Computed values

CaIrS2O (space group Cmcm) was studied in DFT (PBE), where its average volume per atom equals 16.6 Å³/atom.
Within PBE+D3(BJ), tetragonal SnMgO2 (space group P4mm) is found to have an average volume per atom of 17.1 Å³/atom.
Within SevenNet-l3i5 (machine-learned potential), Sb2MnFeO6 (space group R3) (+1% uniaxial strain along [0001]) is found to have an average volume per atom of 13.3 Å³/atom.
Within DFT (LDA), monoclinic PdTa2P3F3 (space group Cm) is found to have an average volume per atom of 15.1 Å³/atom.
orthorhombic Mo3ReS8 (space group Imm2) was studied in rev-vdW-DF2, where its average volume per atom equals 18.0 Å³/atom.
Within DFT (LDA), SiGe2N4 (space group P21/m) is found to have an average volume per atom of 11.3 Å³/atom.
CdZn2O3 (space group Cmc21) was studied in MACE-MPA-0 (machine-learned potential), where its average volume per atom equals 13.8 Å³/atom.
In the lab, CsCdCl3 (Pm-3m) shows a volume of 28.12 Å³/atom (diffraction). Within RPBE, cubic CsCdCl3 is found to have an average volume per atom of 32.5 Å³/atom.
Within PET-MAD-S 1.6 (machine-learned potential), monoclinic ordered Sn0.5Si0.5O2 (space group Pc) ([010] axis strained uniaxially by +2%) is found to have an average volume per atom of 17.6 Å³/atom.
WTaS2Se2 (space group Pm) was studied in PBE+D3(BJ), where its average volume per atom equals 19.3 Å³/atom.
trigonal ordered Ga0.75Al0.25As (space group P3m1) was studied in DFT (PBEsol), where its average volume per atom equals 23.0 Å³/atom.
Within DFT (LDA), tetragonal RbCdSb (space group P4/nmm) ((001) biaxial strain, ε = -1.2%) is found to have an average volume per atom of 31.2 Å³/atom.
Within PET-OMat-S (machine-learned potential), rhombohedral ordered W0.5Mo0.5 (space group R-3m) is found to have an average volume per atom of 16.0 Å³/atom.
When unstrained K2GeF6 (P-3m1) is measured, the volume is 14.13 Å³/atom (diffraction). Within MACE-MPA-0+D3(BJ) (machine-learned potential), trigonal K2GeF6 ([0001] axis strained uniaxially by -0.5%) is found to have an average volume per atom of 14.4 Å³/atom.
monoclinic ordered Ga0.8Al0.2As0.6Sb0.4 (space group Cm) ((001) biaxial strain, ε = +0.8%) was studied in SevenNet-l3i5 (machine-learned potential), where its average volume per atom equals 26.3 Å³/atom.
MnAg2Sn (space group Fm-3m) was studied in SevenNet-l3i5 (machine-learned potential), where its average volume per atom equals 18.8 Å³/atom.
trigonal K3S2O (space group P3) was studied in DFT (PBE), where its average volume per atom equals 27.2 Å³/atom.
monoclinic W2MoSi6 (space group C2/m) was studied in DFT (r2SCAN), where its average volume per atom equals 13.4 Å³/atom.
Within PET-OMAD-S (machine-learned potential), cubic Nb6PbSn (space group Pm-3) is found to have an average volume per atom of 18.4 Å³/atom.
When ScCu (Pm-3m) is measured, the volume is 17.26 Å³/atom (diffraction). CsCl-type ScCu was studied in DFT (PBE), where its average volume per atom equals 17.3 Å³/atom.
tetragonal ordered Hf0.25Ti0.75O2 (space group P-4m2) was studied in DFT (PBEsol), where its average volume per atom equals 12.0 Å³/atom.
In experiments on Si3N4 (P63/m), the volume is 10.39 Å³/atom (150 K, diffraction). β-Si3N4 was studied in PBE+D3, where its average volume per atom equals 10.6 Å³/atom.
Within DFT (PBEsol), half-Heusler HfNiSi is found to have an average volume per atom of 15.7 Å³/atom.
Within vdW-DF-C09, monoclinic Si2GeO6 (space group C2) ((001) biaxial strain, ε = +2.4%) is found to have an average volume per atom of 12.5 Å³/atom.
Within DFT (LDA), GaAl2P3 (space group P3m1) (-2.4% biaxial strain in the (0001) plane) is found to have an average volume per atom of 19.2 Å³/atom.
monoclinic ordered Sn1.5Si1.5N4 (space group Pm) ((010) biaxial strain, ε = +1.2%) was studied in DFT (PBEsol), where its average volume per atom equals 13.5 Å³/atom.
Y2CuO4 (space group I4/mmm) (at 6 GPa) was studied in PET-OMat-S (machine-learned potential), where its average volume per atom equals 12.1 Å³/atom.
In experiments on YTiO3 (Pnma), the volume is 11.55 Å³/atom (293 K, diffraction). Within MACE-MPA-0 (machine-learned potential), cubic YTiO3 (space group Pm-3m) is found to have an average volume per atom of 11.8 Å³/atom.
cubic ScMg3 (space group Pm-3m) was studied in DFT (PBE) (remark: doubtful), where its average volume per atom equals 22.9 Å³/atom.
Within PET-OMAD-S (machine-learned potential), orthorhombic ordered ZnS0.5Se0.5 (space group Pmn2_1) is found to have an average volume per atom of 20.7 Å³/atom.
When Nb3Sn (Pm-3n) at ambient pressure is measured, the volume is 18.42 Å³/atom (diffraction). A15 Nb3Sn (space group Pm-3n) (P = 6 GPa) was studied in DFT (r2SCAN), where its average volume per atom equals 18.0 Å³/atom.
trigonal ordered Si2.5Ge0.5C2 (space group P3m1) was studied in DFT (r2SCAN), where its average volume per atom equals 13.0 Å³/atom.